tetragonal YMn2B2 in I4/mmm, No. 139
functional: PBEsol
magnetic moment per atom: 0.31 μ_B/atom

monoclinic C5H5Cl3GaN in P2_1/c, No. 14
functional: r2SCAN+D3(BJ)
volume: 14.6 Å^3/atom
lab value: volume 14.96 Å³/atom (123 K, diffraction)

cubic CrCo2Sn in Fm-3m, No. 225, fixed CrRh2Sn cell
functional: HLE17
magnetic moment per atom: 1.57 μ_B/atom

RbCuCaS2 in Cmme
functional: AM05
computed lowest direct band-gap energy E_dir: 2.483 eV

tetragonal BaSrCl4 in P4/mmm, No. 123, +2.4% isotropic strain within the (110) plane
functional: PET-OMat-S (machine-learned potential)
total energy per atom referenced to zero strain: 7.034 meV atom⁻¹
mean biaxial stress (tension positive): 1.442 GPa

tetragonal Co5CuAl4 in P4/mmm, No. 123, at 5 GPa
functional: EAM (force field)
volume: 12.4 Å^3/atom

WC-type RuB, -1.6% uniaxial strain parallel to [11-20]
functional: PBEsol+DMFT
computed energy band gap: 0.00 eV

CsRbNaAs in P63mc, at 4 GPa
functional: r²SCAN
effective mass of electrons: 0.20 m0

hexagonal YPdHg in P-62m, No. 189, fixed YPdTl cell
functional: r²SCAN
average distance from each atom to its closest neighbor: 2.919 Å
mean Hg-site bond distance (CN = 4): 2.850 Å

tetragonal CsRbBrI in P4/mmm, No. 123, -2% uniaxial strain parallel to [100]
functional: optB88-vdW
total energy per atom referenced to zero strain: 1.073 meV atom⁻¹
σ_uniaxial (tensile > 0): -0.168 GPa

triclinic TiNbPt14 in P-1, No. 2
functional: SevenNet-0 (machine-learned potential)
incompressibility: 225 GPa

tetragonal TaW2Mo5 in P4/mmm, No. 123
functional: r²SCAN
volume: 15.9 Å^3/atom

orthorhombic Pb2SnS3 in Pmmn, No. 59, +0.5% isotropic strain within the (001) plane
functional: evGW0@r2SCAN
computed energy band gap: 1.19 eV

tetragonal Mg2Ti2Ir2InAl in P-4m2, No. 115, +1% isotropic strain within the (001) plane
functional: LDA
computed lowest direct band-gap energy E_dir: 1.003 eV

tetragonal Ge2Si in I4/mmm, No. 139
functional: MACE-MPA-0 (machine-learned potential)
remark: doubtful
volume: 19.5 Å^3/atom

orthorhombic Ti3In5 in Pmmm, No. 47
functional: PBEsol
near-Fermi-level density of states (DOS, window half-width ≈ 0.2 eV): 0.613 states/eV per atom